Relaxed structures from a DFT study of interstitial Ar in Pb2ZrTiO6 (R3m)

They can include metastable forms and reference structures, such as a clean host or a free molecule. Learned potentials proposed many of the starting structures, and made any amorphous part.

A periodic cell (ArO36Pb12Ti6Zr6), relaxed in r2SCAN with forces of up to 0.16 eV/Å left:
61
Lattice="5.7339 -6.621 -4.7477 -2.867 8.2762 -4.7477 5.7339 6.621 4.7477" pbc="T T T"
O 4.218 2.164 -7.685
O 5.199 4.567 -7.098
Ti 2.805 1.67 -6.313
O 2.985 3.37 -5.371
O 5.695 -1.657 -5.309
O 4.425 0.98 -5.254
O 1.523 5.931 -5.311
O 7.209 5.974 -5.267
O 1.617 0.813 -5.105
Pb 5.529 3.31 -5.1
O 4.438 5.887 -4.981
Zr 2.827 5.017 -4.026
Zr 5.667 0.029 -3.899
Zr 8.462 4.969 -3.924
O 4.118 -0.801 -2.862
O 7.159 -1.064 -2.752
O 0.273 1.82 -2.849
O 4.284 3.991 -2.781
O 7.074 4.046 -2.817
O 1.369 4.21 -2.831
O 7.202 8.915 -2.777
O 1.466 9.023 -2.77
O 4.236 9.095 -2.812
Pb 5.842 -3.23 -2.689
O 5.849 1.619 -2.686
O 2.985 6.649 -2.687
Pb -0.35 6.686 -2.684
Pb 8.482 1.711 -2.622
Pb 2.856 1.755 -2.524
O 8.693 6.472 -2.55
Pb 5.503 6.707 -2.533
Pb 3.424 11.426 -2.386
Ti -0.093 3.288 -1.568
Ti 5.698 3.337 -1.575
Ti 2.956 -1.581 -1.544
Ti 2.782 8.315 -1.538
Ti 8.481 -1.531 -1.383
Pb 2.354 5.166 -0.865
O 2.775 0.002 -0.555
O 4.37 2.3 -0.559
O 5.859 5.042 -0.627
O 10.125 2.358 -0.531
O 1.468 2.608 -0.481
O 4.398 7.584 -0.495
O 2.93 9.911 -0.486
O 8.36 0.022 -0.42
O 7.161 2.551 -0.429
O 1.556 7.438 -0.397
O 4.398 12.389 -0.365
Pb 8.34 5.112 -0.342
Pb 5.751 0.295 -0.2
Pb 5.622 9.921 -0.075
Zr 8.691 1.681 0.843
Zr 2.785 1.633 0.855
Zr 5.681 6.671 0.87
Ar 4.033 4.233 1.177
O 4.322 10.567 1.895
O 7.071 5.635 2.016
O 8.607 3.325 2.052
O 4.255 6.428 2.319
Pb 5.713 6.525 4.249

A periodic cell (ArO36Pb12Ti6Zr6, charge +2), relaxed in r2SCAN with forces of up to 0.21 eV/Å left:
61
Lattice="5.7339 -6.621 -4.7477 -2.867 8.2762 -4.7477 5.7339 6.621 4.7477" pbc="T T T"
O 4.203 2.237 -7.56
Ti 2.865 1.634 -6.259
O 5.892 -1.7 -5.379
O 4.142 0.657 -5.289
O 4.359 5.672 -5.259
O 1.3 5.72 -5.232
O 7.145 5.711 -5.242
O 2.738 3.103 -5.119
Pb 5.982 3.22 -4.95
Pb 0.221 3.212 -4.9
Zr 5.68 0.037 -4.172
Zr 2.96 4.817 -3.85
Zr 8.671 4.821 -3.847
Ar 5.706 -3.609 -2.992
O 4.237 -0.906 -2.883
O 7.245 -0.882 -2.9
O 0.17 1.735 -2.913
O 5.805 1.659 -2.908
O 1.332 4.141 -2.897
O 8.431 6.598 -2.89
O 1.48 9.1 -2.863
O 7.096 3.997 -2.828
O 2.759 6.648 -2.818
O 7.118 8.868 -2.797
O 4.209 9.091 -2.838
O 4.342 4.011 -2.701
Pb 0.259 6.44 -2.74
Pb 5.939 6.699 -2.63
Pb 2.815 1.505 -2.505
Pb 8.448 1.483 -2.478
Ti 2.659 -1.716 -1.577
Ti -0.033 3.239 -1.578
Ti 5.719 3.352 -1.596
Ti 8.776 -1.707 -1.541
Ti 2.932 8.147 -1.535
Pb 5.721 -1.405 -1.432
O 2.817 -0.05 -0.56
O 10.053 2.387 -0.619
O 1.552 2.517 -0.622
O 7.124 7.309 -0.598
O 1.382 7.522 -0.609
O 2.73 9.892 -0.566
O 8.584 -0.09 -0.532
O 7.161 2.346 -0.536
O 4.39 2.381 -0.483
O 5.847 4.848 -0.475
O 4.259 7.433 -0.507
O 4.2 12.44 -0.53
Pb 2.699 4.714 -0.164
Pb 8.442 5.007 -0.191
Pb 2.849 14.704 -0.066
Pb 5.733 0.735 0.179
Zr 5.679 6.596 0.809
Zr 2.696 1.589 0.882
Zr 8.738 1.715 0.858
O 2.981 3.375 1.866
O 8.442 3.405 1.896
O 7.288 5.801 1.87
O 4.424 10.657 1.926
O 4.285 5.735 2.012
Pb 5.639 3.248 2.294

A periodic cell (ArO36Pb12Ti6Zr6, charge -2), relaxed in r2SCAN with forces of up to 0.13 eV/Å left:
61
Lattice="5.7339 -6.621 -4.7477 -2.867 8.2762 -4.7477 5.7339 6.621 4.7477" pbc="T T T"
O 4.146 2.526 -7.586
Ti 2.832 1.601 -6.246
Pb 4.358 4.641 -6.236
O 5.644 -1.619 -5.393
O 4.283 0.839 -5.29
O 1.367 5.846 -5.256
O 7.208 5.973 -5.307
O 2.52 3.048 -5.104
Pb 0.026 3.375 -4.898
Pb 6.149 2.861 -4.763
O 4.353 6.322 -4.67
Zr 5.73 -0.198 -3.856
Zr 8.596 4.982 -3.931
Zr 2.778 4.992 -3.824
Ar 5.257 -3.301 -3.211
O 4.112 9.052 -2.953
O 4.002 -0.765 -2.901
O 5.702 1.647 -2.868
O 6.98 4.121 -2.88
O 1.143 4.187 -2.908
O 8.638 6.709 -2.888
O 4.174 3.966 -2.794
O 7.042 8.855 -2.83
O 1.365 8.974 -2.786
O 7.077 -1.036 -2.674
Pb 2.992 1.68 -2.682
O 2.651 6.642 -2.659
Pb 5.772 6.642 -2.648
Pb 8.707 1.779 -2.515
Pb 0.021 6.616 -2.462
Ti 0.012 3.296 -1.578
Ti 2.893 8.232 -1.629
Ti 2.858 -1.71 -1.53
Ti 8.734 -1.409 -1.542
Ti 5.689 3.297 -1.531
O 4.305 2.306 -0.665
O 9.989 2.395 -0.695
O 4.349 7.53 -0.653
O 2.644 -0.053 -0.57
O 8.45 0.229 -0.621
O 1.428 2.527 -0.633
O 7.242 7.13 -0.564
O 2.726 9.927 -0.556
O 7.108 2.578 -0.542
O 5.491 4.867 -0.504
O 4.282 12.366 -0.512
O 1.405 7.457 -0.406
Pb 5.936 -0.045 -0.261
Pb 2.972 4.883 -0.199
Pb 0.097 -0.003 -0.078
Pb 8.469 5.048 -0.109
Zr 2.926 1.554 0.714
Zr 5.702 6.66 0.791
Zr 8.604 1.692 0.85
O 3.16 3.42 1.571
O 4.059 5.966 1.769
O 5.752 8.404 1.79
O 8.351 3.389 1.934
O 7.025 5.636 1.899
O 4.242 10.632 1.885
Pb 5.783 3.348 2.206

A periodic cell (ArO36Pb12Ti6Zr6, charge -1, atomic moments summing to 0.9 μB), relaxed in r2SCAN with forces of up to 0.21 eV/Å left:
61
Lattice="5.7339 -6.621 -4.7477 -2.867 8.2762 -4.7477 5.7339 6.621 4.7477" pbc="T T T"
O 4.14 2.44 -7.658
Ti 2.839 1.637 -6.278
Pb 4.562 4.436 -6.261
O 5.625 -1.634 -5.38
O 4.255 0.858 -5.274
O 7.091 5.865 -5.287
O 2.63 3.186 -5.191
O 1.253 5.829 -5.18
Pb -0.026 3.45 -4.869
O 4.202 6.238 -4.768
Pb 6.223 2.791 -4.657
Zr 5.725 -0.231 -3.868
Zr 8.561 5.009 -3.93
Zr 2.773 5.011 -3.829
Ar 5.303 -3.291 -3.058
O 4.14 8.93 -2.969
O 3.994 -0.794 -2.89
O 1.203 4.121 -2.865
O 8.59 6.7 -2.866
O 5.65 1.602 -2.811
Pb 3.081 1.726 -2.752
O 4.203 3.987 -2.812
O 7.037 4.067 -2.799
O 7.043 8.87 -2.834
O 1.366 8.961 -2.786
O 7.091 -1.01 -2.689
Pb 5.737 6.75 -2.7
Pb 8.817 1.77 -2.552
O 2.602 6.581 -2.588
Pb 0.037 6.636 -2.483
Ti 8.716 -1.41 -1.596
Ti 2.907 8.254 -1.649
Ti 2.839 -1.695 -1.533
Ti 0.028 3.288 -1.543
Ti 5.712 3.335 -1.508
O 4.261 2.343 -0.686
O 4.332 7.498 -0.657
O 2.62 -0.055 -0.59
O 8.445 0.211 -0.604
O 1.367 2.487 -0.578
O 9.948 2.484 -0.638
O 7.243 7.244 -0.562
O 2.79 9.874 -0.553
O 7.033 2.548 -0.453
O 5.499 4.885 -0.488
O 4.199 12.415 -0.547
Pb 5.973 0.006 -0.367
O 1.418 7.408 -0.388
Pb 2.982 4.948 -0.227
Pb 0.122 0.02 -0.113
Pb 8.485 5.075 -0.136
Zr 2.961 1.551 0.665
Zr 8.615 1.716 0.843
Zr 5.724 6.692 0.767
O 3.151 3.431 1.569
O 4.1 5.986 1.785
O 5.649 8.4 1.848
O 4.274 10.677 1.836
O 7.029 5.625 1.86
O 8.34 3.361 1.973
Pb 5.799 3.413 2.168

A periodic cell (ArO36Pb12Ti6Zr6, charge +1, atomic moments summing to 0.9 μB), relaxed in r2SCAN with forces of up to 0.28 eV/Å left:
61
Lattice="5.7339 -6.621 -4.7477 -2.867 8.2762 -4.7477 5.7339 6.621 4.7477" pbc="T T T"
O 4.199 2.24 -7.587
Ti 2.874 1.631 -6.265
O 5.881 -1.705 -5.372
O 4.183 0.694 -5.317
O 7.164 5.725 -5.255
O 4.442 5.599 -5.226
O 1.211 5.651 -5.198
O 2.739 3.119 -5.141
Pb 0.235 3.249 -4.91
Pb 5.961 3.246 -4.948
Zr 5.687 0.027 -4.151
Zr 2.976 4.82 -3.85
Zr 8.664 4.825 -3.841
Ar 5.714 -3.638 -3.027
O 4.174 -0.893 -2.964
O 7.305 -0.865 -2.964
O 5.815 1.644 -2.884
O 0.167 1.736 -2.908
O 7.069 4.02 -2.851
O 1.362 4.126 -2.87
O 8.435 6.605 -2.89
O 2.765 6.661 -2.843
O 7.123 8.869 -2.814
O 1.461 9.116 -2.821
O 4.233 9.101 -2.785
O 4.348 3.999 -2.719
Pb 0.269 6.435 -2.741
Pb 5.942 6.692 -2.61
Pb 2.823 1.508 -2.501
Pb 8.408 1.454 -2.485
Ti 2.666 -1.724 -1.567
Ti -0.031 3.23 -1.578
Ti 5.715 3.352 -1.568
Ti 8.754 -1.723 -1.54
Pb 5.708 -1.446 -1.451
Ti 2.928 8.166 -1.522
O 2.846 -0.056 -0.562
O 10.059 2.379 -0.618
O 1.536 2.495 -0.618
O 7.139 7.309 -0.589
O 1.39 7.505 -0.606
O 2.736 9.897 -0.551
O 8.545 -0.088 -0.536
O 4.366 2.42 -0.489
O 7.18 2.4 -0.538
O 5.821 4.866 -0.483
O 4.241 7.415 -0.493
O 4.172 12.455 -0.543
Pb 2.694 4.728 -0.169
Pb 8.468 5.007 -0.151
Pb 2.838 14.716 -0.081
Pb 5.739 0.718 0.184
Zr 5.673 6.599 0.817
Zr 2.716 1.59 0.879
Zr 8.721 1.705 0.852
O 2.97 3.381 1.865
O 8.456 3.4 1.896
O 7.252 5.782 1.886
O 4.438 10.672 1.913
O 4.309 5.736 2.038
Pb 5.642 3.266 2.296

A periodic cell (ArO36Pb12Ti6Zr6, charge +2), relaxed in r2SCAN with forces of up to 0.28 eV/Å left:
61
Lattice="5.7339 -6.621 -4.7477 -2.867 8.2762 -4.7477 5.7339 6.621 4.7477" pbc="T T T"
O 4.163 2.425 -7.686
Ti 2.939 1.635 -6.364
O 5.667 -1.727 -5.337
O 4.279 0.836 -5.321
O 2.824 3.286 -5.349
O 4.207 5.822 -5.323
O 1.366 5.726 -5.231
O 7.056 5.706 -5.171
Pb 5.953 3.182 -4.973
Pb 0.203 3.162 -4.92
Zr 5.523 -0.066 -3.981
Zr 2.957 4.895 -3.919
O 5.818 1.657 -2.88
O 1.333 4.041 -2.919
O 4.492 4.036 -2.914
O 7.21 4.013 -2.895
O 2.783 6.697 -2.941
O 8.544 6.654 -2.873
O 4.145 9.121 -2.945
O 7.099 -0.968 -2.837
O 4.181 -0.921 -2.799
O 1.362 8.928 -2.77
O 7.21 8.981 -2.822
Pb 0.27 6.608 -2.651
Pb 5.953 -3.425 -2.569
Pb 6.009 6.441 -2.579
Pb 2.746 1.479 -2.507
Pb 8.626 2.384 -2.252
Ti 2.918 8.35 -1.812
Ti 5.627 3.216 -1.599
Ti 0.128 3.343 -1.56
Ti 8.657 -1.823 -1.475
Ti 2.96 -1.744 -1.499
O 4.256 12.393 -0.654
O 1.369 2.312 -0.579
O 10.058 2.448 -0.565
O 7.217 2.498 -0.568
Ar 2.915 4.653 -0.641
O 5.931 4.886 -0.623
O 1.39 7.394 -0.573
O 4.28 7.41 -0.601
O 7.192 7.437 -0.58
O 2.797 9.866 -0.62
O 2.746 -0.082 -0.544
O 8.473 -0.111 -0.531
O 4.414 2.306 -0.54
Pb 5.995 -0.133 -0.441
Pb 0.191 0.038 -0.241
Pb 8.541 4.875 -0.07
Zr 2.977 11.632 0.717
Zr 8.71 1.534 0.812
Zr 2.933 1.673 0.823
Zr 5.867 6.537 0.752
Pb 2.838 6.827 0.913
O 5.831 8.283 1.814
O 8.487 3.336 1.858
O 4.3 5.62 1.94
O 7.279 5.713 1.864
O 4.344 10.603 1.882
O 2.737 3.231 2.084
Pb 6.011 3.289 2.075

A periodic cell (ArO36Pb12Ti6Zr6), relaxed in r2SCAN:
61
Lattice="5.7339 -6.621 -4.7477 -2.867 8.2762 -4.7477 5.7339 6.621 4.7477" pbc="T T T"
O 4.107 2.545 -7.541
Ti 2.907 1.678 -6.245
O 4.293 0.78 -5.374
O 5.634 -1.687 -5.292
O 7.15 5.594 -5.32
O 4.333 5.701 -5.257
O 1.42 5.755 -5.194
O 2.774 3.216 -5.124
Pb 0.244 3.503 -4.987
Pb 2.927 -1.624 -4.927
Pb 5.875 3.249 -4.866
O 6.076 7.931 -4.89
Pb 2.324 7.972 -4.736
Zr 5.76 -0.052 -3.898
Zr 8.598 5.017 -3.907
Zr 2.97 4.926 -3.817
O 5.5 1.769 -3.058
O 8.466 6.77 -2.927
O 7.167 -1.091 -2.847
O 4.21 -0.85 -2.778
O 1.307 4.161 -2.802
O 2.833 6.677 -2.761
O 1.385 8.986 -2.758
O 4.147 9.139 -2.817
O 3.072 -3.287 -2.672
O 4.287 4.032 -2.673
O 7.059 4.103 -2.731
O 7.095 9.062 -2.662
Pb 5.895 6.849 -2.631
Pb 5.763 -3.175 -2.45
Pb 3.181 1.726 -2.531
Pb 0.068 6.533 -2.419
Ti 2.914 8.275 -1.565
Ti 2.762 -1.688 -1.549
Ti 8.683 -1.703 -1.452
Ti 0.075 3.297 -1.51
Ti 5.757 3.493 -1.381
Ar 7.214 1.052 -1.302
O 2.839 -0.088 -0.459
O 4.409 2.35 -0.507
O 10.055 2.393 -0.497
O 1.432 2.54 -0.493
O 5.418 5.048 -0.486
O 7.231 7.308 -0.517
O 1.45 7.353 -0.512
O 4.282 7.552 -0.45
O 4.315 12.31 -0.534
O 2.73 9.825 -0.422
Pb 11.327 0.104 -0.136
O 7.116 3.163 -0.013
Pb 2.908 5.022 -0.036
Zr 2.788 1.666 0.88
Zr 8.606 1.746 0.88
Zr 5.823 6.628 0.856
Pb 3.381 8.534 1.604
O 3.006 3.387 1.872
O 7.206 5.581 1.908
O 5.746 8.37 1.922
O 4.313 10.704 1.931
O 4.196 5.839 1.983
Pb 5.698 3.24 2.107

A periodic cell (ArO36Pb12Ti6Zr6), relaxed in r2SCAN with forces of up to 0.18 eV/Å left:
61
Lattice="5.7339 -6.621 -4.7477 -2.867 8.2762 -4.7477 5.7339 6.621 4.7477" pbc="T T T"
O 4.254 2.475 -7.476
Pb 3.399 4.745 -7.067
Ti 2.961 1.605 -6.288
Pb 0.257 3.328 -5.154
O 2.752 3.267 -5.247
O 4.313 5.79 -5.184
O 1.351 5.85 -5.156
O 7.148 5.863 -5.181
O 4.172 0.809 -5.114
Pb 5.981 3.284 -4.802
Ar 4.41 -2.539 -4.125
Zr 5.759 -0.011 -3.899
Zr 8.727 4.959 -3.928
Zr 2.939 4.895 -3.832
O 7.238 -0.953 -2.877
O 0.223 1.708 -2.878
O 1.333 4.074 -2.905
O 7.136 4.116 -2.861
O 4.291 8.917 -2.895
O 1.557 8.99 -2.87
O 5.869 1.755 -2.841
O 4.377 3.99 -2.798
O 8.615 6.682 -2.763
O 7.201 9.022 -2.846
O 2.793 6.602 -2.706
Pb 2.932 1.42 -2.62
Pb 0.231 6.497 -2.607
Pb 5.643 6.849 -2.606
O 4.288 -0.552 -2.473
Pb 8.595 1.607 -2.501
Ti 0.073 3.153 -1.695
Ti 2.912 -1.632 -1.491
Ti 8.722 -1.641 -1.493
Ti 5.672 3.237 -1.533
Ti 2.869 8.295 -1.501
O 10.125 2.003 -0.787
Pb 8.037 5.198 -0.783
O 0.434 5.237 -0.745
O 7.091 7.443 -0.614
O 2.897 10.018 -0.621
O 2.633 0.036 -0.506
O 8.391 -0.044 -0.519
O 4.36 2.364 -0.542
O 7.235 2.574 -0.523
O 5.702 4.923 -0.542
O 4.275 7.484 -0.512
O 4.243 12.557 -0.484
O 1.404 2.639 -0.414
O 1.428 7.687 -0.448
Pb 5.838 -0.145 -0.205
Pb 0.062 0.006 -0.155
Pb 2.668 4.85 -0.184
Zr 2.982 1.595 0.843
Zr 8.63 1.673 0.814
Zr 5.676 6.591 0.826
O 7.275 5.705 1.815
O 2.889 3.334 2.006
O 4.261 5.845 2.07
O 4.347 10.695 2.069
Pb 5.968 3.367 2.224
O 8.355 3.167 2.266

A periodic cell (ArO36Pb12Ti6Zr6, charge -1, atomic moments summing to 0.9 μB), relaxed in r2SCAN with forces of up to 0.23 eV/Å left:
61
Lattice="5.7339 -6.621 -4.7477 -2.867 8.2762 -4.7477 5.7339 6.621 4.7477" pbc="T T T"
O 4.186 2.443 -7.688
Ti 2.845 1.723 -6.257
O 4.321 0.765 -5.376
O 4.326 5.741 -5.358
O 3.092 3.289 -5.311
O 1.398 5.794 -5.239
O 7.137 5.803 -5.232
O 5.443 -1.876 -4.903
Pb 3.113 -1.625 -4.93
Pb 5.829 3.208 -4.937
Zr 2.914 4.951 -4.006
Zr 5.781 0.038 -3.935
Zr 8.576 4.934 -3.891
O 1.487 3.669 -3.152
Pb -0.543 6.889 -3.088
O 3.278 6.873 -3.138
O 7.087 4.037 -2.868
O 8.57 6.738 -2.891
O 7.182 -0.858 -2.773
O 4.199 -0.77 -2.785
O 5.531 1.795 -2.849
O -1.302 4.237 -2.8
O 7.225 9.093 -2.784
O 4.141 9.305 -2.837
Pb 5.952 -3.141 -2.729
O 4.35 4.249 -2.732
O 1.423 8.949 -2.745
Pb 8.706 1.472 -2.585
Pb 2.917 1.769 -2.552
Pb 5.557 6.528 -2.555
Ar 1.529 5.727 -1.669
Ti 2.967 -1.581 -1.571
Ti 5.835 3.261 -1.567
Ti 8.644 -1.691 -1.46
Ti -0.021 3.23 -1.538
Ti 2.896 8.351 -1.508
O 7.157 2.444 -0.568
O 1.433 2.471 -0.556
O 4.295 7.406 -0.608
O 2.947 10.01 -0.557
O 2.868 -0.027 -0.458
O 10.009 2.363 -0.548
O 4.33 2.529 -0.463
O 5.759 4.947 -0.461
O 4.3 12.467 -0.526
O 8.526 -0.06 -0.425
O 7.231 7.595 -0.412
O 1.508 7.82 -0.186
Pb 5.901 0.015 -0.149
Pb 5.774 9.919 -0.104
Pb 3.401 4.735 0.075
Zr 2.95 1.634 0.837
Zr 5.86 6.642 0.838
Zr 8.637 1.692 0.873
O 2.84 3.37 1.947
O 8.545 3.493 1.853
O 5.478 8.356 1.854
O 4.234 5.819 1.991
O 7.227 5.848 2.017
Pb 6.04 3.334 2.281
Pb 5.626 6.703 4.581

A periodic cell (ArO36Pb12Ti6Zr6, charge -1, atomic moments summing to 0.9 μB), relaxed in r2SCAN with forces of up to 0.21 eV/Å left:
61
Lattice="5.7339 -6.621 -4.7477 -2.867 8.2762 -4.7477 5.7339 6.621 4.7477" pbc="T T T"
O 4.206 2.576 -7.535
Ti 2.78 1.603 -6.321
O 4.334 5.728 -5.344
O 4.292 0.824 -5.226
O 2.846 3.288 -5.219
O 1.398 5.97 -5.165
O 5.829 -1.741 -5.121
O 7.15 6.055 -5.087
Pb 5.242 3.053 -4.591
Zr 5.726 -0.056 -3.882
Zr 8.546 4.923 -3.929
Zr 2.766 4.967 -3.906
O 1.301 8.488 -3.249
O 3.161 6.687 -2.892
O 4.087 9.256 -2.882
O 4.237 -0.867 -2.814
O 7.314 -0.625 -2.786
O 7.068 4.15 -2.816
O 1.333 4.251 -2.76
O 8.722 6.73 -2.84
O 7.191 8.996 -2.821
O 5.774 1.728 -2.737
O 4.311 4.094 -2.719
Pb 5.894 -3.443 -2.561
Pb 2.527 1.55 -2.64
Pb 8.359 1.682 -2.565
Pb 5.656 6.41 -2.627
Pb -0.044 6.665 -2.544
Ar 1.21 10.514 -1.798
Ti 8.558 -1.6 -1.552
Ti 2.892 8.193 -1.571
Ti 2.95 -1.62 -1.517
Ti -0.094 3.318 -1.542
Ti 5.688 3.288 -1.442
O 2.685 0.078 -0.721
O 1.511 2.51 -0.703
O 1.427 7.463 -0.578
O 4.4 7.489 -0.601
O 4.307 12.455 -0.589
O 8.571 0.032 -0.516
O 10.116 2.453 -0.487
O 7.241 2.586 -0.54
O 5.793 4.966 -0.526
O 7.242 7.38 -0.52
O 4.426 2.501 -0.321
Pb 2.637 4.837 -0.274
O 3.144 9.809 -0.281
Pb 8.575 5.106 -0.202
Pb 5.503 9.893 -0.152
Pb 5.724 -0.03 -0.111
Zr 2.792 1.602 0.724
Zr 8.62 1.635 0.836
Zr 5.597 6.63 0.78
O 2.42 3.585 1.595
O 7.273 5.792 1.773
O 5.809 8.409 1.833
O 8.603 3.428 1.908
Pb 6.26 3.628 1.915
O 4.294 5.708 1.985
O 4.372 10.77 2
Pb 5.558 6.431 4.56

A periodic cell (ArO36Pb12Ti6Zr6), relaxed in r2SCAN with forces of up to 0.16 eV/Å left:
61
Lattice="5.7339 -6.621 -4.7477 -2.867 8.2762 -4.7477 5.7339 6.621 4.7477" pbc="T T T"
O 4.205 2.433 -7.695
Ti 2.84 1.696 -6.273
O 4.388 0.783 -5.415
O 4.311 5.781 -5.361
O 3.027 3.269 -5.299
O 1.434 5.808 -5.315
O 7.144 5.78 -5.253
O 5.353 -1.994 -4.911
Pb 2.999 -1.592 -4.91
Pb 5.743 3.237 -4.93
Pb 0.023 3.353 -4.801
Zr 2.889 4.943 -3.979
Zr 5.748 0.056 -3.928
Zr 8.558 4.936 -3.889
O 3.173 6.807 -3.07
Pb -0.51 6.858 -3.135
O 1.444 3.855 -3.008
O 7.107 3.99 -2.882
O 8.603 6.712 -2.891
O 4.178 9.224 -2.855
O 7.194 -0.845 -2.844
O 4.183 -0.743 -2.836
O 5.519 1.76 -2.818
O 4.383 4.212 -2.79
O 7.248 9.063 -2.813
Pb 5.922 -3.178 -2.684
O 1.439 8.963 -2.709
Pb 8.664 1.451 -2.624
Pb 5.514 6.544 -2.551
Pb 2.907 1.793 -2.51
Ti 2.971 -1.581 -1.587
Ti 5.853 3.252 -1.571
Ti 8.646 -1.697 -1.476
Ti -0.059 3.254 -1.475
Ti 2.883 8.406 -1.464
Ar 1.413 5.898 -1.403
O 10.08 2.244 -0.591
O 1.417 2.479 -0.563
O 7.18 2.457 -0.574
O 4.293 7.426 -0.597
O 3.085 10.061 -0.608
O 8.519 -0.076 -0.452
O 2.888 -0.012 -0.495
O 4.331 2.517 -0.483
O 5.765 4.937 -0.507
O 4.343 12.468 -0.535
O 7.264 7.514 -0.446
Pb 5.906 -0.039 -0.136
O 1.568 8.02 -0.084
Pb 3.421 4.701 0.036
Zr 5.844 6.664 0.833
Zr 2.958 1.628 0.862
Zr 8.635 1.657 0.868
O 8.579 3.47 1.819
O 2.848 3.37 1.936
O 5.58 8.374 1.855
O 4.432 10.824 1.944
O 4.252 5.805 1.969
O 7.223 5.793 1.969
Pb 6.05 3.376 2.263
Pb 5.645 6.706 4.559

A periodic cell (ArO36Pb12Ti6Zr6, charge +2), relaxed in r2SCAN with forces of up to 0.19 eV/Å left:
61
Lattice="5.7339 -6.621 -4.7477 -2.867 8.2762 -4.7477 5.7339 6.621 4.7477" pbc="T T T"
O 4.296 2.417 -7.332
O 3.916 -1.456 -7.177
O 1.536 2.837 -7.198
Ti 2.895 1.949 -6.036
O 4.194 0.668 -5.306
O 7.061 5.638 -5.317
O 1.31 5.667 -5.267
O 4.291 5.765 -5.194
O 5.661 -1.772 -5.028
Pb 3.007 -1.592 -4.862
O 3.033 3.242 -4.842
Pb 5.558 3.577 -4.838
Zr 5.73 0.096 -3.877
Zr 2.684 5.056 -3.847
Ar 8.03 7.047 -3.153
O 5.513 1.797 -2.803
O 7.075 4.076 -2.791
O 2.852 6.767 -2.837
O 4.294 9.011 -2.777
O 1.511 9.094 -2.789
O 4.177 -0.866 -2.741
O 7.145 -0.793 -2.705
O 4.313 4.256 -2.691
Pb 5.854 -3.016 -2.607
O 1.34 4.152 -2.624
Pb 5.202 6.596 -2.614
Pb 8.74 1.632 -2.45
Pb 3.077 1.876 -2.47
Pb -0.039 6.9 -2.52
Ti 2.874 -1.576 -1.499
Ti 8.617 -1.604 -1.486
Ti 5.819 3.388 -1.516
Ti 2.759 8.279 -1.544
Ti 0.09 3.377 -1.43
Pb 0.228 0.232 -0.824
Pb 5.668 10.151 -0.575
O 7.055 2.389 -0.467
O 4.255 2.471 -0.473
O 9.932 2.562 -0.513
O 4.205 7.295 -0.541
O 1.381 7.423 -0.533
O 7.219 7.513 -0.492
O 2.982 9.745 -0.457
O 4.259 12.355 -0.477
O 2.762 -0.054 -0.405
O 8.653 -0.037 -0.412
O 1.324 2.391 -0.437
O 5.724 4.877 -0.336
Pb 5.805 0.291 -0.147
Pb 2.95 5.055 -0.041
Zr 2.794 11.378 0.581
Zr 5.791 6.761 0.702
Zr 2.854 1.714 0.931
Zr 8.716 1.669 0.901
O 4.383 10.471 1.848
O 2.679 3.458 1.908
Pb 5.89 3.591 1.945
O 8.381 3.39 1.988
O 4.185 5.765 1.959
O 7.076 5.778 2.072
O 5.594 8.286 2.059

A periodic cell (ArO36Pb12Ti6Zr6, charge +2), relaxed in r2SCAN with forces of up to 0.17 eV/Å left:
61
Lattice="5.7339 -6.621 -4.7477 -2.867 8.2762 -4.7477 5.7339 6.621 4.7477" pbc="T T T"
O 4.15 2.352 -7.642
Ti 2.843 1.651 -6.346
O 1.542 5.948 -5.453
O 5.612 -1.626 -5.261
O 4.27 0.885 -5.307
O 2.816 3.309 -5.323
O 7.187 5.782 -5.28
Pb 3.109 -1.396 -5.248
O 4.356 5.723 -5.198
Pb 5.392 3.357 -4.827
Ar -1.226 6.054 -4.766
Zr 2.733 5.031 -3.898
Zr 5.897 0.107 -3.837
Zr 8.269 4.793 -3.751
O 3.315 -2.994 -3.15
O 4.161 -0.616 -3.043
O 4.152 4.03 -2.855
O 1.178 4.119 -2.878
O 4.215 8.861 -2.854
O 6.819 4.024 -2.785
O 2.706 6.696 -2.77
O 7.162 9.013 -2.845
O 1.481 9.138 -2.834
O 7.134 -0.933 -2.697
O 5.537 1.74 -2.725
O 8.385 6.54 -2.653
Pb 2.974 1.842 -2.564
Pb 5.877 -3.273 -2.477
Pb 8.873 1.612 -2.543
Pb 5.703 6.724 -2.469
Pb 0.214 6.832 -2.317
O 5.227 11.263 -2.213
Ti 3.139 -1.378 -1.813
Ti 8.581 -1.632 -1.451
Ti -0.022 3.386 -1.534
Ti 2.955 8.338 -1.477
Ti 5.68 3.272 -1.406
O 3.045 0.09 -0.638
O 10.024 2.327 -0.553
O 2.966 10.017 -0.562
O 8.598 -0.027 -0.478
O 1.304 2.484 -0.524
O 4.145 2.621 -0.49
O 5.555 4.982 -0.514
O 4.261 7.492 -0.464
O 7.102 7.502 -0.46
O 1.442 7.552 -0.479
O 6.994 2.482 -0.371
Pb 11.243 0.302 -0.214
Pb 5.715 0.014 -0.068
Pb 3.022 4.927 -0.094
Pb 5.811 9.643 -0.133
Zr 2.775 1.629 0.815
Zr 8.515 1.702 0.872
Zr 5.826 6.5 0.93
O 2.849 3.378 1.914
O 4.148 5.776 1.923
O 5.587 8.298 1.938
O 7.184 5.624 2.097
O 4.093 10.62 2.079
Pb 5.403 3.184 2.197
